1. ZnCuTeF in P4/nmm: PET-MAD-S 1.6 (machine-learned potential) second-order elastic constant C11 104.0 GPa, second-order elastic constant C12 68.71 GPa, second-order elastic constant C13 35.92 GPa, second-order elastic constant C33 115.4 GPa, second-order elastic constant C44 -32.64 GPa
2. Heusler MnCo₂Sn: r2SCAN meta-GGA a 5.952 Å, density 9.185 g/cm3, mean distance to the closest neighbouring atom 2.577 Å, shortest Co–X distance (X in the first shell) 2.577 Å, distance from cobalt to the furthest atom in its first coordination sphere 2.577 Å [measured: a = 5.991 Å (D0_3)]
3. ZrPd2Zn in I4/mmm: DFT (PBEsol) bulk modulus B 165 GPa
4. TaMn₄Ru in F4̄3m, +2% biaxial strain parallel to (111), zero out-of-plane strain: HSE06 hybrid DFT (remark: doubtful: the cell isn't fully relaxed) theoretical Eg 0.00 eV
5. W₃Ir₅ in Amm2: MACE-MPA-0 (machine-learned potential) (remark: without LO-TO splitting) highest-frequency Γ mode without LO–TO splitting 160 cm-1
6. cubic AlSb, shear strain of +1.5% between the [110] and [001] directions: DFT-LDA (remark: without LO-TO splitting) highest-frequency Γ mode without LO–TO splitting 318 cm-1 [measured: unstrained AlSb (F-43m): highest zone-centre phonon 319 cm⁻¹ (infrared reststrahlen reflectivity)]
7. AuCoS₂ in R3̄m: HSE06 hybrid DFT E_f -0.47 eV/atom
8. YPdAs in P-6m2: DFT (PBEsol) direction-averaged ρλ 18.91 10⁻¹⁶ Ω m², ρλ perpendicular to the c-axis 24.41 10⁻¹⁶ Ω m², c-axis resistivity–mean free path product 13.03 10⁻¹⁶ Ω m², VRH Poisson's ratio 0.321, longitudinal sound velocity vl (polycrystalline) 4.755 km s⁻¹, transverse sound velocity vt of the polycrystalline aggregate 2.441 km s⁻¹
9. BaSrCaAs2 in Cmc21: PET-OMAD-S+D3(BJ) (machine-learned potential) (remark: doubtful: it relaxed to a cell whose proportions differ from the given one's by over 8%) lowest ω_opt(Γ) (< 0 if imaginary) 42.09 cm-1, average lattice thermal conductivity at 300 K 0.867 W/m·K, direction-averaged lattice contribution to the thermal conductivity at 300 K with every element isotopically pure 0.871 W/m·K
10. K₂RbPS₄ in I4̄2m: SOGGA hole effective mass (harmonic mean over directions) 1.801 m_e
11. TaGe2 in P6222, +1.5% shear strain between [0001] and [1-100]: HSEsol DOS within ~0.2 eV of EF 0.305 states/eV per atom, ΔE vs. the undeformed cell 1.350 meV per atom, shear stress 1.841 GPa
12. ZrMoV₄ in F4̄3m: DFT (PBEsol) bulk modulus B 189 GPa